Computed values

r2SCAN+SOC gives a (110)-oriented SScSe surface [P-1] (11.5 Å thin film) (remark: doubtful: it includes the strain energy of another functional's geometry) a surface energy of 0.7 J/m².
HISS predicts that carbon incorporated on the nitrogen sublattice (site 2 of 8) in Hf2N8Ti5Zr [R3m] (4.17% C substitution) (remark: doubtful: the cells may differ in a second way, such as a distortion that only some of them made, so their differences needn't come from the stated change) has a density of states within about 0.4 eV of the Fermi level of 0.260 states/eV per atom.
HSE06 predicts that a (110) slab of Mn3MoTi2 (~8 Å thick, outermost Mn replaced by Co) has a calculated band gap of 0.0 eV.
B1WC predicts that nitrogen incorporated on the oxygen sublattice (5-fold site) in CsIO3 (caesium iodate) [Pmn21] (1 out of 18) has a calculated widest gap near the Fermi level of 2.191 eV, a calculated gap between filled and empty levels of 2.191 eV, a net spin moment of the cell of 1 μB and a largest spin moment on one atom of 0.581 μB. Experiment gives undoped CsIO3 (R3m) a band gap of 4.2 eV (powder).
HSE06 predicts that palladium incorporated on the hafnium sublattice in B1 hafnium(IV) carbide (12.5% Pd substitution) has a density of states within about 0.4 eV of the Fermi level of 0.080 states/eV per atom.
HSE06 predicts that PuSb [Fm-3m] has a density of states within about 0.2 eV of the Fermi level of 1.361 states/eV per atom, a spin polarisation near the Fermi level of 88.51 % and a largest spin moment on one atom of 4.996 μB. When PuSb (Fm-3m) is measured, the ordered moment is 0.75 μB (NaCl type, for Pu, ferromagnetic phase).
PET-MAD-S 1.6 (machine-learned potential) predicts that Ag2AlBaSe4 [I222] (remark: doubtful) has a formation energy of -1.0 eV per atom.
r²SCAN gives CGe6Si [Cm] a formation energy of 0.3 eV per atom.